{"compound": "tetragonal Be8Cu2MgCd", "space_group": "#115", "system": "palladium on the copper site (PdCu), 1 out of 8", "method": "r2SCAN", "remark": "doubtful", "near-Fermi-level density of states (DOS, window half-width ≈ 0.4 eV) [states/eV per atom]": 0.143}
{"compound": "Sb2Te3", "space_group": "Pnma", "experiment": "Sb2Te3 (R-3m): bulk modulus 30.2 GPa (powder, high-pressure X-ray diffraction)", "method": "MACE-MPA-0+D3(BJ) (machine-learned potential)", "bulk elastic modulus [GPa]": 24}